Simulation summary

compound  space group  case  functional  result  measured
MgBeSi$_{2}$P$_{4}$  I$\bar{4}$  -  PBEsol  calculated width of the largest electronic gap close to E$_{F}$ 1.150 eV; calculated energy separation between the highest filled and lowest empty states 1.150 eV  -
Ba$_{5}$Ta$_{4}$O$_{15}$  P$\bar{3}$m1  lead substitutional on tantalum (Pb$_{\mathrm{Ta}}$) (3-fold site), 1/4 substitution  HSE06  calculated width of the largest electronic gap close to E$_{F}$ 2.301 eV; calculated energy separation between the highest filled and lowest empty states 0.000 eV; net spin magnetic moment per cell 1 μ_B; largest single-site spin moment (m$_{max}$) 0.321 μ_B  undoped Ba5Ta4O15 (P-3m1): band gap 3.98 eV (powder, UV-vis diffuse reflectance)
P  Amm2  carbon substitutional (C$_{\mathrm{P}}$) (site 4 of 4), 1/24 substitution  MS0  calculated width of the largest electronic gap close to E$_{F}$ 1.072 eV; calculated energy separation between the highest filled and lowest empty states 0.000 eV  undoped P (black phosphorus): band gap 0.3 eV (layered)
Ag$_{2}$ZnCl$_{4}$  I$\bar{4}$  neutral silver vacancy defect (Vac$_{\mathrm{Ag}}$) (site 1 of 2), 35 atoms/cell  LAK  calculated width of the largest electronic gap close to E$_{F}$ 3.115 eV; calculated energy separation between the highest filled and lowest empty states 0.000 eV  -